DFT results

Crystal  Space group  Case  Functional  Remark  Result  observed
CoCu2  P-3m1, no. 164  -  EAM (force field)  -  volume 11.6 Å³ per atom  -
GaAl4As2Sb3  I-4m2, no. 119  -  DD-PBE0  -  calculated band gap 1.34 eV  -
NbPd3Zn2  P4/mmm, no. 123  -  PBEsol  -  density of states within about 0.2 eV of the Fermi level 0.394 states/eV per atom  -
ZnNiPd6  P4/mmm, no. 123  -  MACE-MPA-0 (machine-learned potential)  without LO-TO splitting  highest zone-center phonon frequency 208 cm⁻¹  -
Pt3PdSe8  R-3m, no. 166  with the lattice vectors of Pt3PdS8  HSE06+D3(BJ)  -  density of states within about 0.4 eV of the Fermi level 0.146 states/eV per atom  -
Co2VSi2  I4/mmm, no. 139  with the lattice vectors of Co2ZrSi2  r²SCAN+SOC  -  net magnetic moment 0.58 μB per atom  -
WPt4Cu3  I4/mmm  -  r²SCAN  -  lattice constant a 3.911 Å; lattice constant c 14.66 Å; density 17.11 g/cm³; mean distance to the nearest neighbour 2.663 Å  -
Cu2CdHfSe4  I-42m  +1% uniaxial strain along [001]  MACE-MPA-0 (machine-learned potential)  -  volume 25.2 Å³ per atom  -
La2Ni3  Cmce, no. 64  uniaxially strained by +2% along [001]  LDA  -  density of states within about 0.2 eV of the Fermi level 0.839 states/eV per atom; energy relative to the unstrained cell 1.029 meV/atom; uniaxial stress, positive in tension 0.922 GPa  -
Co3Al2  P4/mmm, no. 123  -  PBEsol+DMFT  -  largest lasting moment of a d shell in the paramagnet 1.500 μB; largest instantaneous moment of a d shell 1.833 μB; mass enhancement of the quasiparticles 2.766  -
ZrVCu2Ga4  P4mm, no. 99  -  r²SCAN  -  density of states within about 0.2 eV of the Fermi level 0.511 states/eV per atom; shear modulus (Hill average) 70.08 GPa; Young's modulus (Hill average) 176.3 GPa; elastic constant C11 205.5 GPa; elastic constant C12 90.96 GPa; elastic constant C13 83.06 GPa  -
AuAlGeSe4  I-4, no. 82  -  HSE06  -  elastic constant C33 59.39 GPa; elastic constant C44 27.89 GPa; Poisson's ratio (Hill average) 0.260; longitudinal speed of sound in a polycrystal 3.392 km/s; transverse speed of sound in a polycrystal 1.933 km/s; elastic Debye temperature 218.5 K  -
SrMgS2O8  R-3, no. 148  -  r²SCAN  -  mean electron effective mass 0.49 electron masses  -
SnSe  Pm-3m, no. 221  -  optPBE-vdW  -  calculated band gap 0.00 eV  SnSe (orthorhombic distorted rock salt): band gap = 0.9 eV (300 K, indirect)
CdCr2VO6  R3  -  mTASK  doubtful: the run may have ended in a false, metastable or unconverged electronic or spin state  density of states within about 0.2 eV of the Fermi level 0.392 states/eV per atom; spin polarisation near the Fermi level 100 %  -
C10H24P2O4  C2/m, no. 12  uniaxially strained by -2% along [001]  HSE06+D3(BJ)  -  calculated band gap 4.92 eV  -
Pd4Ag5  C2/m  -1.5% biaxial strain in the (001) plane  r²SCAN  -  volume 16.0 Å³ per atom  -
HoFe3B2  P6/mmm, no. 191  -  MACE-MPA-0 (machine-learned potential)  -  elastic constant C44 145.4 GPa; Poisson's ratio (Hill average) 0.258; longitudinal speed of sound in a polycrystal 6.167 km/s; transverse speed of sound in a polycrystal 3.520 km/s; elastic Debye temperature 522.6 K  -
MnGeN2  P63/mmc  -  HISS  -  calculated band gap 0.00 eV  MnGeN2 (Pna21): band gap = 2.5 eV (powder, diffuse reflectance)
Ti4O5  I4/m  -  MS-B86bl  -  density of states within about 0.2 eV of the Fermi level 0.433 states/eV per atom  -
ZrTiCo2  Fm-3m  -1.6% biaxial strain in the (111) plane  PBEsol  -  net magnetic moment 0.18 μB per atom  -
Sr2ErPt4Ga3  P-4m2, no. 115  -  SevenNet-l3i5 (machine-learned potential)  -  elastic constant C44 19.24 GPa; Poisson's ratio (Hill average) 0.408; longitudinal speed of sound in a polycrystal 3.348 km/s; transverse speed of sound in a polycrystal 1.318 km/s; elastic Debye temperature 159.6 K  -
Al2Ga2S5Se  C2, no. 5  -  PET-OMat-S+D3(BJ) (machine-learned potential)  -  shear modulus (Hill average) 38.14 GPa; Young's modulus (Hill average) 100.4 GPa; Poisson's ratio (Hill average) 0.316; longitudinal speed of sound in a polycrystal 5.975 km/s; transverse speed of sound in a polycrystal 3.100 km/s; elastic Debye temperature 393.4 K  -
Cd5S4Se  I4/m, no. 87  uniaxially strained by -1% along [001]  r²SCAN  -  median energy of the optical transitions 4.883 eV; energy relative to the unstrained cell 0.824 meV/atom; uniaxial stress, positive in tension -1.110 GPa  -
InGaAl2P2SbAs  Cm  -  PBEsol  -  volume 24.1 Å³ per atom  -
Ba3Ga2Ge2  Immm  +2.4% biaxial strain in the (001) plane  MACE-MPA-0 (machine-learned potential)  -  energy relative to the unstrained cell 7.123 meV/atom; mean in-plane stress, positive in tension 1.468 GPa  -
C4H6Se2  P2_1/c, no. 14  -  HSE06+D3  -  calculated band gap 2.17 eV  -
Al4SbAs3  Amm2, no. 38  -  PBEsol  -  hole mass (harmonic mean over directions) 0.221 m_e; shear modulus (Hill average) 35.90 GPa; Young's modulus (Hill average) 91.18 GPa; Poisson's ratio (Hill average) 0.270; Vickers hardness (empirical estimate) 5.422 GPa  -
Ba3Sc2Bi4  C2/m  +0.75% biaxial strain in the (100) plane  r²SCAN  -  longest distance from Sc to its first shell of neighbours 3.021 Å; strain normal to the (100) plane -0.576 %  -
NaCrSe2  P-3m1, no. 164  at 4.5 GPa  HSE06  -  largest spin moment on one atom 3.102 μB  NaCrSe2 (R-3m) at ambient pressure: ordered moment = 2.3 μB (for Cr, neutron diffraction)
Y6CoBiSb  P-6, no. 174  (10-10) in-plane biaxial strain of +3%  r²SCAN  -  energy relative to the unstrained cell 13.37 meV/atom; mean in-plane stress, positive in tension 2.602 GPa  -
SmSeF  P4/nmm  on the lattice of SmSF  HSE06  -  largest spin moment on one atom 4.943 μB  -